Calculated properties

Calculations on trigonal HfPdTe$_{4}$ (P$\bar{3}$m1) with rev-vdW-DF2 yield a formation energy of -0.54 eV per atom.
With r²SCAN, we obtain for orthorhombic O$_{6}$Pb$_{2}$SnTi (Pmm2) (remark: doubtful: it includes the strain energy of another functional's geometry) a formation energy of -2.06 eV per atom.
Calculations on trigonal IrNi$_{2}$PtSi$_{2}$ (P3m1) with LDA yield a formation energy of -0.53 eV per atom.
Calculations on trigonal SeTe$_{3}$Ti$_{2}$ (P3m1) with PBEsol (remark: doubtful: it includes the strain energy of another functional's geometry) yield a formation energy of -0.70 eV per atom.
With PBE, we obtain for Sc2Ni3C6 (Cmmm) a formation energy of 0.27 eV per atom.
Calculations on cubic NiW$_{2}$ (Fm$\bar{3}$m) with AM05 yield a formation energy of 0.87 eV per atom.
Calculations on tetragonal Al$_{8}$Cu$_{4}$La (I4/mmm) with rSCAN (remark: doubtful: it includes the strain energy of another functional's geometry) yield a formation energy of -0.33 eV per atom.
Calculations on orthorhombic O$_{6}$Si$_{2}$Sn (C222) with LDA yield a formation energy of -2.45 eV per atom.
Calculations on trigonal Bi$_{3}$GeSbSe$_{7}$ (P3m1) with r²SCAN (remark: doubtful: it includes the strain energy of another functional's geometry) yield a formation energy of -0.32 eV per atom.
Calculations on orthorhombic CrCsLiO$_{3}$ (Cmcm) with PBE+U yield a formation energy of -2.03 eV per atom.
With LDA, we obtain for Heusler Co$_{2}$FeSn (remark: doubtful: it includes the strain energy of another functional's geometry) a formation energy of 0.00 eV per atom.
Calculations on hexagonal GdN$_{7}$Si$_{4}$Sr (P6$_{3}$mc) with PBE+U yield a formation energy of -1.42 eV per atom.
Calculations on Sn2Mo2N5F5 (Pm) with RPBE (remark: doubtful: it includes the strain energy of another functional's geometry) yield a formation energy of -0.90 eV per atom.
Calculations on CsCl-type GaRu with PBEsol yield a formation energy of -0.30 eV per atom. In the lab, GaRu (Pm-3m) shows a formation enthalpy of -70.8 kJ/mol, or -0.367 eV per atom (give or take 0.024, by direct synthesis calorimetry).
Calculations on orthorhombic HfO$_{6}$SnTa (Imm2) with r²SCAN yield a formation energy of -2.75 eV per atom.
With MACE-MPA-0 (machine-learned potential), we obtain for SnGe2O6 (C2) (C2 order with 33% unlike pairs) a formation energy of -1.69 eV per atom.
With revPBE, we obtain for rhombohedral PbSeSnTe (R3m) a formation energy of -0.39 eV per atom.
With PBEsol, we obtain for hexagonal N$_{2}$TaV (P$\bar{6}$m2) a formation energy of -1.33 eV per atom.
Calculations on hexagonal Ag$_{3}$In$_{3}$Mg$_{2}$ (P$\bar{6}$m2) with PET-MAD-S 1.6 (machine-learned potential) yield a formation energy of -0.12 eV per atom.
Calculations on Ga5AlN6 (Cm) with vdW-DF-C09 yield a formation energy of -0.97 eV per atom.
Calculations on a sheet of Pb2SSe with LAK (remark: doubtful: it includes the strain energy of another functional's geometry) yield a formation energy of -0.61 eV per atom.
With SevenNet-0 (machine-learned potential), we obtain for PbHf2SiO8 (P3m1) a formation energy of -2.46 eV per atom.
With PBEsol, we obtain for orthorhombic Hf$_{3}$Se$_{8}$Zr (Amm2) a formation energy of -1.05 eV per atom.
Calculations on zinc blende indium antimonide (F$\bar{4}$3m) with PET-OMat-S (machine-learned potential) yield a formation energy of -0.11 eV per atom. Experimentally, it has a formation enthalpy of -30.5 kJ/mol, or -0.158 eV/atom (cubic, 298 K).